DFT results

1. YLuO3 [P-3m1, trigonal], +1% (0001) biaxial strain: PET-MAD-S 1.6 (machine-learned potential) cell volume per atom 13.2 Å^3/atom
2. Al3As2Sb [Imm2, orthorhombic]: PET-MAD-S 1.6 (machine-learned potential) cell volume per atom 25.0 Å^3/atom
3. α-Zr [P63/mmc]: PBEsol cell volume per atom 22.5 Å^3/atom [lab value: volume = 23.28 Å³/atom (diffraction)]
4. CrMnTe2 [P4/mmm, tetragonal]: r²SCAN cell volume per atom 24.4 Å^3/atom
5. ordered PbHf0.5Zr0.5O3 [I4mm, tetragonal], -1% (110) biaxial strain: PET-OMat-S (machine-learned potential) cell volume per atom 14.5 Å^3/atom
6. wurtzite indium antimonide, -1.6% (0001) biaxial strain: PBE cell volume per atom 35.7 Å^3/atom [lab value: unstrained InSb (F-43m): volume = 33.85 Å³/atom (diffraction)]
7. DyMn2CuAl2 [Pmma]: PBE cell volume per atom 17.1 Å^3/atom
8. TiV2NbSi8 [Pmm2, orthorhombic]: r²SCAN cell volume per atom 13.7 Å^3/atom
9. TiMoSi4 [Cmme, orthorhombic]: MACE-MPA-0 (machine-learned potential) cell volume per atom 13.6 Å^3/atom
10. Co2Ni2CuPd [P3m1, trigonal], +1% uniaxial strain parallel to [0001]: PBE cell volume per atom 12.0 Å^3/atom
11. Mg3Sb [Pm-3m]: LDA cell volume per atom 21.5 Å^3/atom
12. ordered SrZr0.5Ti0.5O3 [P4mm, tetragonal]: rigid-ion Morse (force field) (remark: doubtful) cell volume per atom 13.3 Å^3/atom
13. Gd2Ir3Ga9 [Cmcm, orthorhombic]: PBE+U cell volume per atom 17.1 Å^3/atom
14. MnCoPdNi [Pmmm, orthorhombic], -3% (100) biaxial strain: PBE cell volume per atom 12.4 Å^3/atom
15. PbCdSSe [P3m1, trigonal]: PBEsol cell volume per atom 31.7 Å^3/atom
16. ordered GaP0.4As0.6 [Imm2, orthorhombic]: PBEsol cell volume per atom 21.6 Å^3/atom
17. Zn2In2O5 [P63/mmc], +2% biaxial strain in the (0001) plane: PBEsol cell volume per atom 13.2 Å^3/atom
18. ordered Ta0.5Nb0.5W2.5Mo0.5 [R3m, rhombohedral], -1.6% (0001) biaxial strain: r²SCAN cell volume per atom 16.1 Å^3/atom
19. ordered Mg0.2Zn0.8O [P3m1, trigonal], P3m1-ordered, unlike-pair fraction 10%: r²SCAN cell volume per atom 11.9 Å^3/atom
20. Sr2Fe2O5 [P4/mmm, tetragonal], AFM, alternating (100) planes: PBE cell volume per atom 12.9 Å^3/atom [lab value: Sr2Fe2O5 (Ima2): volume = 13.57 Å³/atom (diffraction)]
21. Zr5SiN8 [R-3m]: PET-MAD-S 1.6 (machine-learned potential) cell volume per atom 12.7 Å^3/atom
22. HfMoN2 [P-3m1, trigonal]: PBEsol cell volume per atom 10.7 Å^3/atom
23. MnGa2PbO6 [R-3, rhombohedral], under an applied pressure of 3 GPa: PBEsol cell volume per atom 11.5 Å^3/atom
24. Cs2SiF6 (cesium hexafluorosilicate) [Fm-3m, cubic]: MS2 cell volume per atom 19.6 Å^3/atom [lab value: volume = 19.52 Å³/atom (diffraction)]